First-principles data

- orthorhombic YAl$_4$ (#65): r²SCAN cell volume per atom 19 Å3/atom
- tetragonal BaV$_2$As$_2$ (#139): r²SCAN cell volume per atom 22 Å3/atom
- Ti3Al2N2 (R-3m): r²SCAN+rVV10 cell volume per atom 13 Å3/atom
- orthorhombic La$_4$NiC (#63): r²SCAN cell volume per atom 28 Å3/atom
- orthorhombic Ga$_4$AlAs$_5$ (#36): r²SCAN+rVV10 cell volume per atom 23 Å3/atom
- monoclinic Li$_2$Zn$_2$(CO$_3$)$_3$ (#5): r²SCAN cell volume per atom 9 Å3/atom
- Pt13Cu2Zn5 (P2/m): r²SCAN cell volume per atom 14 Å3/atom
- tetragonal LaPtAgPbSn (#129): PBEsol cell volume per atom 24 Å3/atom
- tetragonal VMo (#129): PBE cell volume per atom 15 Å3/atom
- monoclinic TlCu$_2$ICl$_2$ (#11): r²SCAN+rVV10 cell volume per atom 24 Å3/atom
- orthorhombic Cs$_2$Pt$_3$S$_4$ (#69): r²SCAN+rVV10 cell volume per atom 26 Å3/atom [lab value: volume = 26.22 Å³/atom (diffraction)]
- cubic Y$_3$ThN$_4$ (#221): r²SCAN cell volume per atom 15 Å3/atom
- orthorhombic TlCaI$_3$ (#63): r²SCAN+rVV10 cell volume per atom 39 Å3/atom
- Pt5InAs (P4/mmm): r²SCAN cell volume per atom 16 Å3/atom
- zincblende AlP: r²SCAN+rVV10 cell volume per atom 20 Å3/atom
- Pt2SnSb (P-6m2): PBEsol cell volume per atom 20 Å3/atom
- orthorhombic Tl$_3$SeBr (#63): r²SCAN+rVV10 cell volume per atom 34 Å3/atom
- tetragonal Na$_2$CdBr$_2$F$_2$ (#139): rev-vdW-DF2 cell volume per atom 22 Å3/atom
- trigonal Zr$_2$Bi$_2$P (#164): PBE cell volume per atom 26 Å3/atom
- ZrTe (P-6m2): PBE cell volume per atom 24 Å3/atom [lab value: volume = 23.68 Å³/atom (diffraction)]
- monoclinic Li$_6$CaB$_8$O$_{16}$ (#3): r²SCAN cell volume per atom 8 Å3/atom
- ScCu2Al (Fm-3m): PBE cell volume per atom 15 Å3/atom
- tetragonal Hf$_2$Ni$_2$Sn (#136): r²SCAN cell volume per atom 17 Å3/atom
- tetragonal CsPt$_4$Ge$_4$ (#87): PBE cell volume per atom 21 Å3/atom
- Al6C3N2 (R-3m): r²SCAN cell volume per atom 11 Å3/atom [lab value: volume = 11.08 Å³/atom (diffraction)]
- hexagonal RaPdZn (#187): r²SCAN cell volume per atom 28 Å3/atom
- BaRh2GeSi (I4mm): r²SCAN cell volume per atom 21 Å3/atom
- cubic Pt$_3$Ga$_3$Ge$_4$ (#229): r²SCAN cell volume per atom 17 Å3/atom
- hexagonal ZnAl$_2$Rh$_2$O$_7$ (#186): r²SCAN cell volume per atom 10 Å3/atom
- tetragonal CuZnS$_2$ (#115): r²SCAN cell volume per atom 18 Å3/atom
- CdSO4 (cadmium(II) sulfate) (#141): r²SCAN cell volume per atom 12 Å3/atom [lab value: CdSO4 (Pmn21): volume = 12.12 Å³/atom (diffraction)]
- tetragonal Be$_4$B (#129): r²SCAN cell volume per atom 8 Å3/atom [lab value: volume = 8.00 Å³/atom (diffraction)]